Simulation summary

monoclinic PbN₃Cl in P2₁/m, no. 11 (+2.4% uniaxial strain along [001]) was studied in DFT-HSE06, where its theoretical band gap equals 3.8 eV.
Within PET-OMAD-S (machine-learned potential), B11 TiAu in P4/nmm is found to have a polycrystalline shear modulus in the Voigt-Reuss-Hill approximation of 69.02 GPa, a Young's modulus (Voigt–Reuss–Hill average) of 179.5 GPa, a Poisson's ratio (Voigt–Reuss–Hill average) of 0.300, a polycrystalline longitudinal sound velocity of 4.416 km/s, an isotropic aggregate V$_{S}$ of 2.359 km/s and a Debye temperature from elastic wave velocities of 308.9 K.
Within MACE-MPA-0 (machine-learned potential), CsAlS2 in C2/c (remark: without LO-TO splitting) is found to have an ω$_{max}$(Γ) of 485 cm^-1.
Within M11, HgPbSe2 in P-4m2 (+2% biaxial strain in the (110) plane) is found to have a theoretical band gap of 4.5 eV.
ordered Mg$_{0.5}$Zn$_{0.5}$O in Cm was studied in DFT-r2SCAN, where its volume per atom equals 12 Å³/atom.
ordered BaS$_{0.75}$Se$_{0.25}$ in Pm$\bar{3}$m was studied in WC, where its direction-averaged hole mass m$_{h}$ (harmonic mean) equals 0.528 m_0.
Within PET-OMAD-S (machine-learned potential), tetragonal AgInSe$_{2}$ (-4.5% uniaxial strain along [110]) is found to have a volume per atom of 27 Å³/atom. When unstrained AgInSe2 (I-42d) is measured, the volume is 27.00 Å³/atom (diffraction).
ordered ZnS$_{0.5}$Se$_{0.5}$ in P3m1 (+2.25% uniaxial strain along [0001], other dimensions held) was studied in DFT-r2SCAN, where its average nearest-neighbor distance ⟨d$_{NN}$⟩ equals 2.386 angstrom, its minimum first-shell distance around S equals 2.362 angstrom and its distance from sulfur to the furthest atom in its first coordination sphere equals 2.380 angstrom.
Lu2InGaN4 in Amm2 was studied in PET-MAD-S 1.6+D3(BJ) (machine-learned potential), where its lowest zone-center optical phonon frequency (negative if imaginary) equals 56.51 cm^-1.
Nb$_{3}$Se$_{2}$ in R$\bar{3}$m was studied in BEEF-vdW, where its density of electronic states g(E) within roughly 0.2 eV on either side of the Fermi level equals 0.860 states/eV per atom.
LaAu3Cu2 in P6/mmm was studied in DFT-r2SCAN, where its crystal density equals 12.55 g/cm³, its average nearest-neighbor distance ⟨d$_{NN}$⟩ equals 2.731 angstrom, its length of lattice vector a equals 5.630 angstrom, its c equals 4.129 angstrom and its average Au-site bond length (8 nearest neighbors) equals 2.721 angstrom.
MoAl in Fd$\bar{3}$m was studied in DFT-PBEsol (remark: without LO-TO splitting), where its ω$_{max}$(Γ) equals 360 cm^-1.
KRb2InF4 in Pm was studied in PET-MAD-S 1.6 (machine-learned potential), where its volume per atom equals 21 Å³/atom.
Within DFT-HSE06, Li3AuSe2 in R-3c is found to have a theoretical minimum direct band gap of 3.278 eV.
Within SevenNet-0 (machine-learned potential), V$_{3}$Mo$_{5}$ in P4/mmm (-1% biaxial strain in the (001) plane) is found to have a volume per atom of 15 Å³/atom.
WAg$_{3}$ in Pmmm was studied in EAM (force field), where its polycrystalline shear modulus in the Voigt-Reuss-Hill approximation equals 34.40 GPa, its Young's modulus (Voigt–Reuss–Hill average) equals 94.32 GPa, its Poisson's ratio (Voigt–Reuss–Hill average) equals 0.371, its polycrystalline longitudinal sound velocity equals 3.715 km/s, its isotropic aggregate V$_{S}$ equals 1.681 km/s and its Debye temperature from elastic wave velocities equals 218.2 K.
ordered Hf$_{0.5}$Zr$_{0.5}$O$_{2}$ in Pmn2$_{1}$ (+3% uniaxial strain along [100], other dimensions held) was studied in HSE06+BSE, where its 589 nm refractive index with excitonic contributions included equals 2.418.
Within r2SCAN+rVV10, Sr$_{2}$MnO$_{3}$ in Immm (remark: doubtful: it includes the strain energy of another functional's geometry) is found to have a heat of formation of -2.7 eV/atom.
ordered Mg$_{0.5}$Hg$_{0.5}$Te in P3m1 was studied in DFT-PBEsol, where its theoretical band gap equals 0.3 eV.
Within DFT-HSE06, ordered AlAs$_{0.2}$Sb$_{0.8}$ in R3m (+1.5% shear strain between [0001] and [11-20]) is found to have a theoretical band gap of 1.1 eV.
Rb$_{2}$Cd$_{2}$SnTe$_{4}$ in C2/m (on the lattice of Cs2Cd2SnTe4) was studied in DFT-PBEsol, where its lowest zone-center optical phonon frequency (negative if imaginary) equals 32.02 cm^-1, its mean high-frequency relative permittivity equals 8.050 and its polarization-averaged long-wavelength refractive index equals 2.837.
Within DFT-PBEsol, ZnAu$_{2}$Al in P4/mmm is found to have a volume per atom of 16 Å³/atom.
Within DFT-r2SCAN, Ta2WZn in P4/mmm is found to have a density of electronic states g(E) within roughly 0.4 eV on either side of the Fermi level of 0.450 states/eV per atom and a maximum zone-centre vibrational frequency of the computational cell of 220.0 cm^-1.
Within PET-OMAD-S (machine-learned potential), Sr2RhAg in P4/mmm is found to have a bulk elastic modulus of 43 GPa.
HfZrCo2As2 in P-4m2 was studied in BEEF-vdW (remark: without LO-TO splitting), where its ω$_{max}$(Γ) equals 262 cm^-1.
stannite Cu$_{2}$CdSnSe$_{4}$ in I$\bar{4}$2m was studied in DFT-HSE06, where its theoretical band gap equals 0.6 eV. In experiments on it, the band gap is 0.94 eV (stannite, 300 K, direct, average or recommended value).
L21 TiNi$_{2}$Sn was studied in DFT-PBEsol, where its heat of formation equals -0.5 eV/atom. In experiments on it, the formation enthalpy is -187 kJ/mol (298 K, direct reaction calorimetry).
CaZn5Te6 in P3m1 was studied in DFT-r2SCAN, where its direction-averaged hole mass m$_{h}$ (harmonic mean) equals 0.407 m_0.
Within DFT-r2SCAN, rhombohedral CdSnO$_{3}$ (+1.5% uniaxial strain along [11-20]) is found to have a volume per atom of 13 Å³/atom.
Within DFT-r2SCAN, SrPd$_{2}$As$_{2}$ in I4/mmm (on the lattice of SrCo2As2) is found to have a theoretical band gap of 0.0 eV. When unstrained SrPd2As2 (ThCr2Si2 type, collapsed tetragonal, I4/mmm) is measured, the band gap is 0 eV (a metal, no gap).
Within SevenNet-0 (machine-learned potential), Ca4AuCu in I422 (+2% biaxial strain in the (001) plane, other dimensions held) is found to have a strain energy E$_{s}$ of 6.222 meV atom⁻¹ and a ⟨σ$_{∥}$⟩ (tension positive) of 1.637 GPa.
Mg$_{2}$Si in P4/nmm was studied in DFT (LDA), where its heat of formation equals -0.1 eV/atom. In experiments on Mg2Si (Fm-3m), the formation enthalpy is -67 kJ/mol.